Crystal & Space group & System & expt. & Functional & Calculated E$_g$^dir [eV] \\
\hline
GaAs & - & -4.5% biaxial strain parallel to (001) & unstrained GaAs (F-43m): band gap 1.35 eV (direct) & GW (G0W0@PBE) & 1.534 \\
BN & #187 & -3% biaxial strain parallel to (0001) & BN (hexagonal (layered), P63/mmc): smallest direct gap 6.42 eV (film, 300 K, photocurrent excitation spectroscopy) & GW (G0W0@PBE) & 6.440 \\
ZnO & - & under an applied pressure of 6 GPa & ZnO (hexagonal, P63mc) at ambient pressure: band gap 3.3 eV & PBE+D3(BJ) & 0.862 \\
B1 LiH & - & - & - & DFT-PBEsol & 2.732 \\
CuAu-ordered Ga$_2$PAs & #115 & +2.25% biaxial strain parallel to (001) & GaP0.5As0.5 (alloy, F-43m): smallest direct gap 2.04 eV (polycrystal, 1e+17 carriers per cm³, 300 K, electroreflectance) & PBE0@PBE & 2.221 \\
half-Heusler HfPtGe & - & - & - & GW (G0W0@PBE) & 1.769 \\
rutile GeO2 & P42/mnm & +1% biaxial strain in the (001) plane & unstrained GeO2 (rutile, P42/mnm): band gap 4.6 eV (single crystal, spectroscopic ellipsometry) & GW (G0W0@PBE) & 3.573 \\
SiGe & #164 & +1.2% strain applied along the [0001] axis & - & PBE0@PBE & 1.386 \\
ZnTe & - & +1% strain applied along the [111] axis & unstrained ZnTe (F-43m): band gap 2.26 eV & HSE06@PBE & 2.147 \\
Li$_2$CN$_2$ & #139 & - & - & GW (G0W0@PBE) & 5.914 \\
cubic RuSe$_2$ & - & - & - & HSE06@PBE & 1.109 \\
GaAlN2 & R-3m & - & - & DFT-PBEsol & 2.789 \\
niningerite (MgS) & - & uniaxially strained by +3% along [110], zero transverse strain & - & PW91 & 3.438 \\
antifluorite K2Se & Fm-3m & at 2 GPa & - & PBE0@PBE & 4.242 \\
Ga3AlAs4 & P-4m2 & - & Ga0.75Al0.25As (alloy, F-43m): band gap 1.81 eV (film, 300 K, direct, reflectivity) & DFT-PBEsol & 0.740 \\
cubic BAs & F-43m & +3% biaxial strain in the (001) plane, other dimensions held & unstrained BAs (F-43m): smallest direct gap 4.12 eV (298 K, ellipsometry) & GW (G0W0@PBE) & 3.720 \\
O3-NaScO$_2$ & - & +2% biaxial strain parallel to (0001) & - & DFT-HSE06 & 6.490 \\
antifluorite K$_2$Te & - & - & - & GW (G0W0@PBE) & 3.773 \\
HfSiC$_2$ & #156 & -0.8% biaxial strain parallel to (0001) & - & DFT-PBEsol & 1.162 \\
Rb$_2$PdC$_2$ & #164 & - & smallest direct gap 2.77 eV (powder, diffuse reflectance) & SCAN & 1.648 \\
antifluorite Rb$_2$Te & - & uniaxially strained by -3% along [001], zero transverse strain & - & DFT-r2SCAN & 2.544 \\
AlAs & - & biaxially strained by +1.6% in the (111) plane, cell otherwise fixed & unstrained AlAs (F-43m): smallest direct gap 3.02 eV & HSE03 & 2.297 \\
BPS$_4$ & #82 & - & BPS4 (alloy, Ibam): band gap 3.3 eV (UV-vis-NIR spectroscopy) & HSE06@PBE & 3.275 \\
In2AlN3 & I-4m2 & - & - & revPBE+D3(BJ) & 0.620 \\
SrGaSnH & #156 & +1.6% biaxial strain parallel to (0001) & - & DFT-PBE & 0.208 \\
NaCl-type CaS & - & +0.8% biaxial strain parallel to (001) & unstrained CaS (Fm-3m): smallest direct gap 5.3 eV & GW (G0W0@PBE) & 4.978 \\
ScAgSe$_2$ & #164 & biaxially strained by +1.5% in the (0001) plane, cell otherwise fixed & - & B3LYP & 2.328 \\
hexagonal La$_2$O$_3$ & #164 & -0.5% strain applied along the [11$\bar{2}$0] axis & La2O3 (C-form, Ia-3): optical gap 5.6 eV (film, onset of strong absorption, UV absorption edge) & DFT-PBE & 3.959 \\
CsCl-type RbBr & #221 & keeping the CsBr lattice & unstrained RbBr (rocksalt, Fm-3m): band gap 7.4 eV & GW (G0W0@PBE) & 6.242 \\
MgZnO2 & R-3m & +4.5% biaxial strain in the (0001) plane, other dimensions held & MgZnO2 (alloy, P63mc): band gap 4.5 eV (film) & PBE+D3(BJ) & 2.301 \\
CaCN$_2$ & #166 & -0.8% biaxial strain parallel to (0001) & - & DFT-PBEsol & 4.202 \\
rock-salt SrS & - & +3.6% strain applied along the [111] axis & unstrained SrS (NaCl type, Fm-3m): smallest direct gap 4.83 eV (single crystal, 2 K, direct gap at X point) & DFT (LDA) & 2.601 \\